Computed values

Task: estimate the DFT-r2SCAN result for cadmium zinc sulfide (CdZn6S7) (space group R3m).
Answer: volume 20.3 Å³/atom

Q: What does r2SCAN+D3(BJ) give for Sb8Se5STe6 (space group Cm) (-1.5% uniaxial strain along [100])?
A: The mean electron effective mass is 0.12 m_e.

Q: What does PET-OMat-S (machine-learned potential) give for Li2HgSiSSe3 (space group P1) (P1 order with 50% unlike pairs)?
A: The formation energy is -0.75 eV/atom.

Task: estimate the PET-OMat-S (machine-learned potential) result for titanium tin silicide (Ti5SnSi2) (space group I4/mcm).
Answer: formation energy -0.62 eV/atom

Task: estimate the DFT-r2SCAN result for silver gold bismuth oxide (AgAu3Bi4O8) (space group Imm2).
Answer: density 9.574 g/cm³, mean distance to the nearest neighbour 2.073 Å, lattice constant a 3.575 Å, lattice constant b 23.93 Å, lattice constant c 6.743 Å and mean distance from the Bi site to its 6 nearest neighbours 2.405 Å

Task: estimate the DFT-r2SCAN result for barium lead tin oxide (BaPbSnO4) (space group Cmc21).
Answer: volume 16.2 Å³/atom

Task: estimate the HISS result for N-Nb2O5 (space group C2/m) (-2% biaxial strain in the (001) plane).
Answer: calculated smallest direct gap 4.492 eV, energy relative to the unstrained cell 16.04 meV/atom and mean in-plane stress, positive in tension -9.339 GPa
In the lab, unstrained Nb2O5 (orthorhombic T-phase, Pbam) shows a band gap of 3.42 eV (powder, UV-vis spectroscopy).

Task: estimate the rev-vdW-DF2 result for Hf2TaS2Se4 (space group Cm).
Answer: lattice constant a 18.69 Å, lattice constant b 3.594 Å, lattice constant c 6.120 Å, density 7.416 g/cm³, mean distance to the nearest neighbour 2.576 Å and β of the conventional cell 90.38 °

Q: What does DFT-r2SCAN give for cobalt nickel germanide (Co3NiGe4) (space group C2/m)?
A: The density of states within about 0.2 eV of the Fermi level is 0.441 states/eV per atom, the shear modulus (Hill average) is 88.11 GPa, the Young's modulus (Hill average) is 224.2 GPa, the Poisson's ratio (Hill average) is 0.272, the longitudinal speed of sound in a polycrystal is 5.793 km/s and the transverse speed of sound in a polycrystal is 3.242 km/s.

Task: estimate the r2SCAN+rVV10 result for tungsten vanadium telluride (W3VTe8) (space group P-6m2).
Answer: largest spin moment on one atom 1.208 μB

Task: estimate the LDA (VWN) result for intermetallic CrRh2Pb (space group I4/mmm) (+2% biaxial strain in the (001) plane).
Answer: net magnetic moment 0.00 μB/atom

Task: estimate the DFT (LDA) result for intermetallic V2MoSn (space group Ama2).
Answer: density of states within about 0.2 eV of the Fermi level 0.689 states/eV per atom

Q: What does GLLB-SC give for ordered Sn0.5Ge2.5N4 (space group F-43m)?
A: The hole mass (harmonic mean over directions) is 0.989 m_e.

Q: What does DFT-r2SCAN give for Mg2FeH6 (space group Fm-3m) (+4.5% shear strain between [110] and [001])?
A: The energy relative to the unstrained cell is 2.903 meV/atom and the shear stress is 2.899 GPa.

Q: What does DFT-r2SCAN give for lutetium indium telluride (LuInTe3) (space group Cmc21) (remark: doubtful: it includes the strain energy of another functional's geometry)?
A: The formation energy is -0.99 eV/atom.

Q: What does DFT-PBEsol give for intermetallic ScAgZn2 (space group Fm-3m)?
A: The elastic constant C44 is 72.27 GPa, the Poisson's ratio (Hill average) is 0.317, the longitudinal speed of sound in a polycrystal is 4.579 km/s, the transverse speed of sound in a polycrystal is 2.373 km/s and the elastic Debye temperature is 313.6 K.

Q: What does DFT-r2SCAN give for Au2SiSe3 (space group Cmc21)?
A: The onset of strong absorption (10 per μm) is 2.693 eV, the reflectance at 589 nm is 25.72 %, the refractive index at 589 nm is 3.054, the extinction coefficient at 589 nm is 0.101, the refractive index at 193 nm is 1.855 and the extinction coefficient at 193 nm is 1.809.

Task: estimate the PET-OMat-S (machine-learned potential) result for Heusler VFe2Al (+1% biaxial strain in the (001) plane, other dimensions held).
Answer: energy relative to the unstrained cell 3.634 meV/atom and mean in-plane stress, positive in tension 4.944 GPa

Task: estimate the N12 result for intermetallic YAgAl (space group C2/m).
Answer: volume 21.1 Å³/atom

Q: What does DFT-r2SCAN give for Ba2ScBiPb2O9 (space group Cmmm)?
A: The median energy of the optical transitions is 5.602 eV.

Task: estimate the DFT-r2SCAN result for hafnium zirconium nickel silicide (Hf2ZrNi4Si4) (space group Immm) (+2% uniaxial strain along [001], other dimensions held).
Answer: calculated band gap 0.00 eV

Q: What does PET-OMAD-S+D3(BJ) (machine-learned potential) give for CClSb (space group I4mm) (at 1.5 GPa)?
A: The volume is 28.3 Å³/atom.

Task: estimate the DFT-HSE06 result for Au6Sn5 (space group C2/c) (+0.75% biaxial strain in the (001) plane).
Answer: density of states within about 0.4 eV of the Fermi level 0.334 states/eV per atom, energy relative to the unstrained cell 0.122 meV/atom and mean in-plane stress, positive in tension 0.156 GPa

Q: What does SOGGA give for Zr4As3O (space group Cmmm)?
A: The density of states within about 0.2 eV of the Fermi level is 0.470 states/eV per atom.